First-principles data

With DFT-PBEsol, we obtain for Cu4S (#114) a density of 7.311 g/cm³, a mean distance to the nearest neighbour of 2.257 Å, a lattice constant a of 4.609 Å, a lattice constant c of 6.122 Å and a mean distance from the Cu site to its 2 nearest neighbours of 2.336 Å. Calculations on HfPt2SnTe8 (#12) with MS1 (remark: doubtful: it includes the strain energy of another functional's geometry) yield an energy of formation of -0.45 eV/atom. Calculations on Ca5Ga4Pb (#123) with vdW-DF3-opt1 (remark: doubtful: it includes the strain energy of another functional's geometry) yield an energy of formation of -0.52 eV/atom. Calculations on Hf4ZrTiN4O6 (Cm) (at 6 GPa) with M06-2X yield an onset of strong absorption (10 per μm) of 6.811 eV, a reflectance at 589 nm of 11.56 %, a refractive index at 589 nm of 2.030, an extinction coefficient at 589 nm of 0.000, a refractive index at 193 nm of 2.491 and an extinction coefficient at 193 nm of 0.000. With HISS, we obtain for C8H5ClN4 (#2) (at 4.5 GPa) a calculated band gap of 3.43 eV. Calculations on TlSb2 (P6/mmm) with TPSS yield a volume of 28.7 Å³/atom. Calculations on N4Sr2TiZr (#99) with DFT-HSE06 yield a calculated smallest direct gap of 2.003 eV. With DFT-HSE06, we obtain for Pt3Cu2 (R-3m) a lowest optical phonon at the zone centre (negative if imaginary) of 37.50 cm⁻¹. Calculations on S5SeZn6 (#160) with DFT-r2SCAN yield a lattice constant a of 3.842 Å, a lattice constant c of 56.59 Å, a density of 4.349 g/cm³ and a mean distance to the nearest neighbour of 2.342 Å. With PBEsol+SOC, we obtain for Au3GdLi2 (#123) a density of states within about 0.2 eV of the Fermi level of 0.553 states/eV per atom, a largest spin moment on one atom of 6.774 μB and a largest orbital moment on one atom, in size of 0.071 μB. Calculations on AgGaOS (#7) (P1 order with 50% unlike pairs) with DFT-HSE06 yield a calculated band gap of 1.64 eV. Calculations on MoIr2Co (Amm2) with MACE-MPA-0 (machine-learned potential) yield a volume of 13.7 Å³/atom. Calculations on B3Ga2NP4 (#160) with MACE-MPA-0 (machine-learned potential) (remark: doubtful: it relaxed to a cell whose proportions differ from the given one's by over 8%; without LO-TO splitting) yield a top optical phonon of 838 cm-1. With DFT-r2SCAN, we obtain for CuIn3La3Pt2 (#189) (+4.5% shear strain between [0001] and [1-100]) a density of states within about 0.2 eV of the Fermi level of 0.571 states/eV per atom, an energy relative to the unstrained cell of 7.029 meV/atom and a shear stress of 2.116 GPa. With GFN1-xTB (tight binding), we obtain for S7SeTiW3 (#156) (remark: doubtful: it relaxed to a cell whose proportions differ from the given one's by over 8%) a volume of 17.0 Å³/atom. Calculations on La3N2Sn (#139) (at 1 GPa) with DFT-r2SCAN yield a lattice constant a of 4.875 Å, a lattice constant c of 12.29 Å, a density of 6.409 g/cm³, a mean distance to the nearest neighbour of 2.617 Å, a shortest distance from Sn to its first shell of neighbours of 3.447 Å and a longest distance from Sn to its first shell of neighbours of 4.200 Å. With DFT-r2SCAN, we obtain for Zr4PSe5 (C2/m) (+2.4% biaxial strain in the (001) plane, other dimensions held) an energy relative to the unstrained cell of 14.38 meV/atom and a mean in-plane stress, positive in tension of 3.874 GPa. Calculations on tetragonal AgInSe2 with OFR2 yield a volume of 27.4 Å³/atom. As measured, AgInSe2 (I-42d) has a volume of 27.27 Å³/atom (diffraction). Calculations on C3H3BrN2S3 (#11) (-1.5% biaxial strain in the (001) plane, other dimensions held) with r2SCAN+D3(BJ) yield a calculated smallest direct gap of 1.688 eV. With SevenNet-0 (machine-learned potential), we obtain for GeO8SiSn2 (#82) (remark: without LO-TO splitting) a top optical phonon of 810 cm-1. Calculations on LaSnSbO6 (P-31m) with DFT-HSE06 yield a calculated band gap of 3.72 eV. With DFT-r2SCAN, we obtain for SSbSc (#129) (+1.5% uniaxial strain along [001]) a density of states within about 0.2 eV of the Fermi level of 0.106 states/eV per atom, an energy relative to the unstrained cell of 2.122 meV/atom and a uniaxial stress, positive in tension of 2.035 GPa. Calculations on AlAu2InO4 (#166) with PET-OMat-S (machine-learned potential) yield a shear modulus (Hill average) of 41.81 GPa, a Young's modulus (Hill average) of 113.8 GPa, an elastic constant C11 of 177.9 GPa, an elastic constant C12 of 84.93 GPa, an elastic constant C13 of 98.36 GPa and an elastic constant C33 of 375.6 GPa. With DFT (LDA), we obtain for BiIn2P (#122) (remark: doubtful: it includes the strain energy of another functional's geometry) an energy of formation of -0.05 eV/atom. With DFT-r2SCAN, we obtain for Cs2F4I2Sn (#139) an energy of formation of -2.35 eV/atom. Calculations on C10H20MgO12 (P-1) (at 1 GPa) with r2SCAN+D3(BJ) yield a lattice constant a of 5.262 Å, a lattice constant b of 6.361 Å, a lattice constant c of 11.13 Å, a density of 1.725 g/cm³, a mean distance to the nearest neighbour of 1.113 Å and a shortest distance from H to its first shell of neighbours of 0.970 Å. In experiments on C10H20MgO12 (P-1), a = 5.568, b = 6.366, c = 11.62 Å (296 K, X-ray diffraction, on the paper's own axes). Calculations on Au5Cl4F (#139) with DFT-r2SCAN yield a density of 6.880 g/cm³, a mean distance to the nearest neighbour of 2.279 Å, a lattice constant a of 11.20 Å, a lattice constant c of 4.408 Å and a mean distance from the Au site to its first shell of neighbours of 2.896 Å. With DFT (LDA), we obtain for Ni7Rh (#225) (-1.6% biaxial strain in the (001) plane) a density of states within about 0.2 eV of the Fermi level of 1.766 states/eV per atom, a spin polarisation near the Fermi level of -49.49 %, a largest spin moment on one atom of 0.741 μB, a magnetocrystalline anisotropy (positive for an easy axis) of -0.015 meV/atom, a magnetocrystalline anisotropy per volume (positive for an easy axis) of -0.239 MJ/m³ and an orbital moment of the most magnetic element of 0.041 μB. With B3LYP, we obtain for GaIO6Pb (#149) a volume of 14.4 Å³/atom. With DFT-r2SCAN, we obtain for Ag2Cl6KRb (#2) (at 2 GPa) a reflectance at 589 nm of 7.986 %, a refractive index at 589 nm of 1.242, an extinction coefficient at 589 nm of 0.610, a refractive index at 193 nm of 1.987 and an extinction coefficient at 193 nm of 0.239. Calculations on Co2NiPt (#38) (-3% biaxial strain in the (100) plane) with SevenNet-l3i5 (machine-learned potential) yield a volume of 11.7 Å³/atom. With DFT-HSE06, we obtain for Ba2Fe3GaO8 (#143) (remark: not the ground state) an energy of formation of -2.12 eV/atom.